[MACE-MPA-0 (machine-learned potential)] cubic perovskite BaO3Ru (#221): volume = 13.4 Å³/atom; vs expt.: BaO3Ru (R-3m): volume 13.78 Å³/atom (diffraction)
[GGA-PBE] Ge2HfSc2Sr (#107): volume = 23.9 Å³/atom
[SevenNet-l3i5 (machine-learned potential)] ε-In2S3: volume = 22.9 Å³/atom; vs expt.: volume 21.83 Å³/atom (diffraction)
[PET-OMat-S+D3(BJ) (machine-learned potential)] AlIn5N6 (#10): volume = 12.0 Å³/atom
[rigid-ion Morse (force field)] MgO2Zn (#156): volume = 11.8 Å³/atom
[PET-OMat-S+D3(BJ) (machine-learned potential)] CrSiTe3 (#148): volume = 25.9 Å³/atom
[GGA-PBE] B2PN (P4/mmm): volume = 8.2 Å³/atom
[MACE-MPA-0 (machine-learned potential)] A15 Nb3Ge (Pm-3n): volume = 17.1 Å³/atom; vs expt.: volume 17.25 Å³/atom (diffraction)
[MACE-MPA-0 (machine-learned potential)] L10 CoNi (P4/mmm): volume = 11.0 Å³/atom
[GGA-PBEsol] WRuO4 (Cmmm): volume = 10.7 Å³/atom
[GGA-PBE] Ag3H4LiPd2 (#38) (remark: doubtful: it relaxed to a cell whose proportions differ from the given one's by over 8%): volume = 11.4 Å³/atom
[GGA-PBEsol] C4RuSc3 (#71): volume = 11.2 Å³/atom; vs expt.: volume 11.51 Å³/atom (293 K, diffraction)
[GGA-PBEsol] AlAsGa4Sb4 (#8): volume = 27.5 Å³/atom
[r²SCAN] MoWO6 (P4mm): volume = 14.0 Å³/atom
[MACE-MPA-0 (machine-learned potential)] GeO8SiSn2 (#44): volume = 10.7 Å³/atom
[revTPSS] fcc Pd: volume = 14.6 Å³/atom; vs expt.: volume 14.71 Å³/atom (diffraction)
[SevenNet-l3i5 (machine-learned potential)] CaF4Hf2O4Sr (#6): volume = 13.0 Å³/atom
[MACE-MPA-0 (machine-learned potential)] rock-salt FLi: volume = 8.6 Å³/atom; vs expt.: volume 8.17 Å³/atom (diffraction)
[r²SCAN] SSeSn (#74): volume = 25.4 Å³/atom
[SevenNet-l3i5+D3(BJ) (machine-learned potential)] MoSSe (#186): volume = 18.4 Å³/atom
[MACE-MPA-0 (machine-learned potential)] ilmenite NiTiO3 (R-3): volume = 10.4 Å³/atom; vs expt.: volume 10.11 Å³/atom (diffraction)
[non-SCC DFTB (tight binding)] alpha-cristobalite O2Si (#92): volume = 13.5 Å³/atom; vs expt.: volume 14.36 Å³/atom (301 K, diffraction)
[GGA-PBEsol] N2NbTi (#187): volume = 10.1 Å³/atom
[GGA-PBEsol] Al3In5P2As2Sb4 (Cm): volume = 28.3 Å³/atom